hafnium germanate (HfGeO₄) [Cmmm] / MACE-MPA-0 (machine-learned potential) (remark: without LO-TO splitting) / highest Γ-point phonon frequency: 763 1/cm
M'-type yttrium tantalate / MS2 (remark: doubtful: it includes the strain energy of another functional's geometry) / heat of formation: -3.4 eV/atom [expt.: formation enthalpy -2067 kJ/mol (M' monoclinic, powder, 298 K, oxide melt solution calorimetry with literature oxide enthalpies)]
LaTiO3 [P3m1], on the lattice of LaLuO3 / GGA-PBEsol / density of electronic states g(E) within roughly 0.2 eV on either side of the Fermi level: 0.632 states/eV per atom / spin polarization near EF: 90.88 % / maximum spin magnetic moment on a single atom: 0.847 μB [expt.: unstrained LaTiO3 (orthorhombic, Pnma): ordered moment 0.46 μB (for Ti)]
cubic perovskite calcium hafnate [Pm3̄m], external pressure of 12 GPa / r²SCAN (remark: doubtful) / hole effective mass (harmonic mean over directions): 1.221 m₀
Pb2ZrSnO6 [Amm2], -2% biaxial strain in the (100) plane / PBE0@PBE / computed E_gap: 4.6 eV
HfVO4 [P4/mmm] / r²SCAN / cell volume per atom: 10 Å³ per atom
iron monosilicide (FeSi) [P2₁3], keeping the OsSi lattice / WC / density of electronic states g(E) within roughly 0.2 eV on either side of the Fermi level: 0.910 states/eV per atom / spin polarization near EF: -74.90 % / maximum spin magnetic moment on a single atom: 1.173 μB
Ir4SiGe3 [Cm], on the lattice of Co4SiGe3 / PBE+rVV10L / density of electronic states g(E) within roughly 0.2 eV on either side of the Fermi level: 0.344 states/eV per atom